DFT-PBEsol gives CoRuAl2 in P4/mmm a density of states within about 0.2 eV of the Fermi level of 0.582 states/eV per atom and a mean Fermi velocity of 3.717 10⁵ m/s.
MACE-MPA-0 (machine-learned potential) predicts that magnesium titanium tin oxide (Mg2TiSn3O10) in Cm, #8 (+2.25% biaxial strain in the (001) plane, other dimensions held) has an energy relative to the unstrained cell of 13.61 meV/atom and a mean in-plane stress, positive in tension of 6.995 GPa.
DFT-PBEsol predicts that Ga2NP in P3m1, #156 has a volume of 15.5 Å³/atom.
PET-MAD-S 1.6 (machine-learned potential) predicts that Zr4GeP7 in Pm, #6 (remark: without LO-TO splitting) has a top optical phonon of 385 cm-1.
rigid-ion Morse (force field) predicts that strontium titanium tin oxide (Sr3Ti2SnO9) in P4/mmm, #123 has a volume of 12.5 Å³/atom.
DFT-PBEsol predicts that VPtSe4 in P-3m1 has a net moment of 0.20 μB/atom.
DFT-PBE predicts that indium gallium aluminum arsenide (In4GaAlAs6) in P3m1, #156 (remark: doubtful: it includes the strain energy of another functional's geometry) has an energy of formation of -0.26 eV/atom.
DFT (LDA) gives magnesium zinc oxide (Mg2ZnO3) in P-3m1, #164 (+2.4% biaxial strain in the (0001) plane, other dimensions held) (remark: without LO-TO splitting) a top optical phonon of 599 cm-1.
DFT-PBEsol gives K4HgP2 in R-3m a volume of 34.9 Å³/atom. In the lab, it shows a volume of 35.78 Å³/atom (diffraction).
DFT-PBEsol gives tantalum niobium phosphide (TaNb2P3) in Immm, #71 a density of states within about 0.2 eV of the Fermi level of 0.661 states/eV per atom.
PET-OMat-S (machine-learned potential) gives rock-salt HfC (-2.4% biaxial strain in the (001) plane) a volume of 12.0 Å³/atom.
SevenNet-0 (machine-learned potential) gives ordered Ta0.5Nb0.5P in Imm2, #44 (+1.2% biaxial strain in the (010) plane) a lowest optical phonon at the zone centre (negative if imaginary) of 108.4 cm⁻¹.
DFT-PBE gives tungsten chromium copper boride (W3CrCu2B) in Fd-3m, #227 a lattice constant a of 11.31 Å.
WC predicts that AuIn2Sb2 in P-1 has a calculated band gap of 0.00 eV.
DFT-PBE gives barium iron niobium oxide (Ba2FeNbO6) in Amm2, #38 a net moment of 0.43 μB/atom.
GW (G0W0@PBE) predicts that Ga2AlP2As in P3m1 (+2% uniaxial strain along [1-100], other dimensions held) has a calculated band gap of 1.96 eV.
DFT-PBEsol predicts that a free-standing 2D crystal of AgCrP2Se6 (+1.2% uniaxial strain in its plane, at right angles to a shortest lattice vector) has a mean distance to the nearest neighbour of 2.308 Å, a height between the outermost atoms of 3.353 Å, a shortest distance from Cr to its first shell of neighbours of 2.517 Å, a longest distance from Cr to its first shell of neighbours of 2.524 Å and a transverse strain in the plane of -0.501 %.
DFT-PBE gives wurtzite MgTe (at 6 GPa) a lowest optical phonon at the zone centre (negative if imaginary) of 21.60 cm⁻¹ and a mean electronic relative permittivity of 5.582.
DFT-PBEsol gives Co3Ge2 in P-6m2 an elastic constant C13 of 103.2 GPa, an elastic constant C33 of 367.4 GPa, an elastic constant C44 of 64.71 GPa, a largest spin moment on one atom of 0.786 μB, a Poisson's ratio (Hill average) of 0.327 and a longitudinal speed of sound in a polycrystal of 5.800 km/s.
PET-OMat-S (machine-learned potential) predicts that ruthenium cobalt silicide (RuCo3Si4) in R3, #146 has a volume of 11.5 Å³/atom.
DFT-PBE gives intermetallic HfW in R-3m, #166 (remark: doubtful: it includes the strain energy of another functional's geometry) an energy of formation of 0.45 eV/atom.
DFT (LDA) gives Fe in I4/mmm a density of states within about 0.4 eV of the Fermi level of 1.409 states/eV per atom and a largest spin moment on one atom of 1.308 μB. Experiment gives Fe (γ, Fm-3m) an ordered moment of 0.7 μB (for Fe, neutron diffraction).
SevenNet-l3i5 (machine-learned potential) gives RbAgBr2 in P-3m1 (remark: without LO-TO splitting) a top optical phonon of 112 cm-1.
DFT-PBE gives GaAl6PAs6 in Imm2 (+3% shear strain between [010] and [100]) (remark: doubtful) a mean electron mass of 0.37 m_e.